HfSeTe [R3m] was studied in PBE+D3(BJ), where its formation enthalpy equals -0.9 eV/atom. Experiment gives CdTe (F-43m) a formation enthalpy of -24 kcal/mol (300 K). Within DFT-PBE, zinc-blende CdTe [F-43m] is found to have a formation enthalpy of -0.5 eV/atom. Hf3TiN4 [P4/mmm] was studied in DFT (LDA), where its formation enthalpy equals -2.1 eV/atom. the Au-Cu-In compound AuCuIn2 [P-3m1] was studied in DFT (LDA), where its formation enthalpy equals -0.1 eV/atom. Sn3SiO8 [Immm] was studied in DFT (LDA), where its formation enthalpy equals -2.2 eV/atom. Experiment gives TiAg (P4/nmm) a formation enthalpy of -3.199 kJ/mol (powder, direct synthesis calorimetry). the Ti-Ag compound TiAg [P-3m1] was studied in PET-OMAD-S (machine-learned potential), where its formation enthalpy equals 0.0 eV/atom. Within PBE+SOC, Ba2CaN2 (barium calcium nitride) [I4/mmm] (remark: doubtful: it includes the strain energy of another functional's geometry) is found to have a formation enthalpy of -0.5 eV/atom. Within DFT-PBEsol, Nb6SnPb [Pm-3] is found to have a formation enthalpy of -0.1 eV/atom. TiCu2Al [P4mm] was studied in DFT-r2SCAN, where its formation enthalpy equals -0.2 eV/atom. MgGeAs2 [P3m1] was studied in DFT-PBEsol, where its formation enthalpy equals -0.1 eV/atom. Within DFT-PBE, NaAlGe (sodium aluminum germanide) [P4/nmm] (remark: doubtful: it includes the strain energy of another functional's geometry) is found to have a formation enthalpy of -0.2 eV/atom. Within DFT-r2SCAN, elpasolite NaCs2SbCl6 is found to have a formation enthalpy of -1.8 eV/atom. Ru2Al3 [I4/mmm] was studied in DFT-PBEsol, where its formation enthalpy equals -0.7 eV/atom. Within DFT-PBEsol, Ta2NbN3 (tantalum niobium nitride) [P-6m2] is found to have a formation enthalpy of -1.3 eV/atom. Within DFT-PBEsol, wolframite-type TaScO4 [P2/c] is found to have a formation enthalpy of -3.3 eV/atom. Within RPBE, the Ba-In compound BaIn4 [I4/mmm] is found to have a formation enthalpy of -0.3 eV/atom.